{"compound": "MoV3O8", "space_group": "C2/m, #12", "system": "(001) plane strained biaxially by -0.75%", "method": "hybrid DFT (HSE06)", "magnetic moment [μB/atom]": 0.42}
{"compound": "Ti3C2Ge MAX phase", "method": "DFT (PBEsol)", "remark": "without LO-TO splitting", "maximum zone-center phonon frequency (no LO-TO splitting) [cm⁻¹]": 679, "measured": "highest zone-centre phonon = 664 cm⁻¹ (highest Raman-active mode, A1g, Raman spectroscopy)"}
{"compound": "In3GaP4", "space_group": "Cm", "system": "+1% uniaxial strain along [001]", "method": "HSE06@PBE", "calculated bandgap [eV]": 1.25, "measured": "In0.75Ga0.25P (P63mc): band gap = 1.6 eV (nanostructure, 10 K, photoluminescence assigned to band-to-band emission)"}
{"compound": "cubic ferroferric oxide", "system": "at p = 4 GPa", "method": "DFT (r2SCAN)", "magnetic moment [μB/atom]": 0.57, "measured": "Fe3O4 (magnetite, Fd-3m) at ambient pressure: saturation moment per atom = 0.586 μB (0 K)"}
{"compound": "YCoGa5", "space_group": "P4/mmm, #123", "system": "at p = 6 GPa", "method": "DFT (PBE)", "atomic volume [Å^3/atom]": 16.4}
{"compound": "Ni2Co5Pt3", "space_group": "P3m1, #156", "method": "EAM (force field)", "bulk modulus [GPa]": 189}
{"compound": "InB7N8", "space_group": "Cmm2, #35", "system": "at p = 4 GPa", "method": "GFN1-xTB (tight binding)", "electron effective mass [m_e]": 1.10}
{"compound": "LiCr3O8", "space_group": "Pnnm", "system": "-1% uniaxial strain along [001]", "method": "DFT (r2SCAN)", "remark": "not the ground state", "longest center-to-vertex distance in the Cr coordination polyhedron [Å]": 1.964, "average lateral strain [%]": 0.392}
{"compound": "SnSSe", "space_group": "P6_3mc, #186", "system": "at p = 1 GPa", "method": "rev-vdW-DF2", "calculated bandgap [eV]": 0.00, "measured": "SnSSe (alloy, P-3m1): band gap = 1.59 eV (nanostructure, diffuse reflectance)"}
{"compound": "Al3BP2As2", "space_group": "Pmm2, #25", "method": "hybrid DFT (HSE06)", "calculated minimum direct energy gap [eV]": 1.413}
{"compound": "GeSnS3Se", "space_group": "P3m1", "system": "on the lattice of ZrSnS3Se", "method": "rVV10", "bulk modulus [GPa]": 25}
{"compound": "Co2Al13Cd", "space_group": "Amm2, #38", "method": "DFT (PBE)", "calculated density [g/cm^3]": 3.755, "mean NN distance [Å]": 2.574, "a-axis lattice constant [Å]": 8.954, "lattice parameter b [Å]": 5.356, "c-axis lattice parameter [Å]": 10.71, "Cd-site bond length averaged over the 12 nearest neighbours [Å]": 2.933}
{"compound": "CaCeZr2O7", "space_group": "Imma, #74", "system": "(100) plane strained biaxially by -1.5%", "method": "MACE-MPA-0 (machine-learned potential)", "total energy per atom referenced to zero strain [meV per atom]": 5.321, "average in-plane normal stress (+ tensile, − compressive) [GPa]": -4.157}
{"compound": "WCrCN", "space_group": "I-4m2, #119", "system": "at p = 4 GPa", "method": "SevenNet-0 (machine-learned potential)", "atomic volume [Å^3/atom]": 9.7}
{"compound": "MoSeS", "space_group": "C2/m", "system": "+2% biaxial strain in the (100) plane", "method": "r2SCAN+D3(BJ)", "electron effective mass [m_e]": 0.63}
{"compound": "h-boron nitride", "system": "at p = 1.5 GPa", "method": "GFN1-xTB (tight binding)", "calculated minimum direct energy gap [eV]": 2.963, "measured": "BN (hexagonal (h-BN), P63/mmc): smallest direct gap = 6.45 eV (film, doped, 300 K, photocurrent excitation spectroscopy)"}
{"compound": "TaCu", "space_group": "R-3m, #166", "system": "(0001) plane strained biaxially by +0.75%", "method": "DFT (PBEsol)", "remark": "doubtful", "total energy per atom referenced to zero strain [meV per atom]": 1.657}
{"compound": "MnFeOS", "space_group": "Pm", "method": "DFT (PBE)", "atomic volume [Å^3/atom]": 14.3}
{"compound": "Y6ScGaN8", "space_group": "C2/m, #12", "method": "DFT (PBE)", "remark": "doubtful: the gap is so narrow that the bands may be inverted", "directional harmonic mean hole mass ⟨1/mh*⟩⁻¹ [m_e]": 0.406}
{"compound": "Pb3Ti2O7", "space_group": "I4/mmm, #139", "method": "DFT (r2SCAN)", "directional harmonic mean hole mass ⟨1/mh*⟩⁻¹ [m_e]": 0.481}
{"compound": "Pb3ZrNb2O9", "space_group": "Pm, #6", "method": "SevenNet-l3i5 (machine-learned potential)", "Voigt–Reuss–Hill shear modulus [GPa]": 49.22, "Young's modulus (Voigt–Reuss–Hill average) [GPa]": 129.2, "VRH Poisson's ratio": 0.313, "aggregate compressional wave velocity VP [km/s]": 4.742, "vt (polycrystal) [km/s]": 2.474, "elastic Debye temperature θD [K]": 339.1}
{"compound": "TlBiSeTe", "space_group": "R3m, #160", "system": "(0001) plane strained biaxially by -1%", "method": "PET-MAD-S 1.6 (machine-learned potential)", "total energy per atom referenced to zero strain [meV per atom]": 0.903, "average in-plane normal stress (+ tensile, − compressive) [GPa]": -0.451}
{"compound": "FeCoPdNi", "space_group": "Pmmm", "method": "DFT (PBEsol)", "density of states within about 0.2 eV of the Fermi energy [states/eV per atom]": 0.730, "average vF [10⁵ m/s]": 3.447, "spin polarization P close to the Fermi level [%]": -60.51, "max. atomic spin moment ms [μ_B]": 2.858}
{"compound": "SrSnO2", "space_group": "P4mm, #99", "method": "rev-vdW-DF2", "atomic volume [Å^3/atom]": 16.9}